First-principles data

formula, symmetry, case, experimental value, method, volume [A^3/atom]
tetragonal Zr₂N₂O, I4/mmm, -, -, PET-MAD-S 1.6 (machine-learned potential), 17.8
orthorhombic Zr₂Ni₂ZnGe, Amm2, +2% [010] uniaxial strain, -, MACE-MPA-0 (machine-learned potential), 15.4
MnFePtNi9, P4mm, -1% biaxial strain in the (110) plane, -, SevenNet-0 (machine-learned potential), 11.3
CdZnSe2, P3m1, +0.5% uniaxial strain along [0001], -, PBE+D3(BJ), 25.8
cubic tin selenide, F-43m, -, SnSe (Fm-3m): volume = 27.27 Å³/atom (diffraction), DFT (PBE), 38.7
WP, P-6m2, -, WP (Pnma): volume = 14.39 Å³/atom (diffraction), DFT (r2SCAN), 14.5
orthorhombic ordered NbW₀.₅Mo₀.₅Se₄, Imm2, (010) plane strained biaxially by -1.5%, -, PBE+D3(BJ), 20.0
tetragonal Pb₂FeNbO₆, P4/mmm, (100) plane strained biaxially by +1%, -, DFT (PBE), 13.2